Computed values

Formula, Symmetry, Case, Method, Remark, Theoretical minimum direct energy gap [eV], lab value
Mg3ZnO4, P4/mmm, at 10 GPa, DFT-PBE, -, 3.719, -
GeSb2Se4, -, two-dimensional (2D) nanosheet, rev-vdW-DF2, doubtful: the gap is so narrow that the bands may be crossed or inverted, 0.399, -
germanium tetrabromide, P2_1/c, at 1 gigapascals, r²SCAN+D3(BJ), -, 3.363, -
fluorite titanium dioxide, Fm-3m, -, DFT-PBEsol, -, 1.794, "TiO2 (anatase, I41/amd): smallest direct gap = 3.98 eV (experiment quoted from earlier work)"
SrBaHf2O6, P4/mmm, -, HSE06@PBE, -, 5.715, -
In3AlP3As, R3m, -, HSE06@PBE, -, 1.408, -
K2NiF4-type barium orthoplumbate, -, at 20 gigapascals, vdW-DF-C09, -, 2.199, -
lanthanum yttrium oxide, P3m1, -, DFT-r2SCAN, -, 4.938, -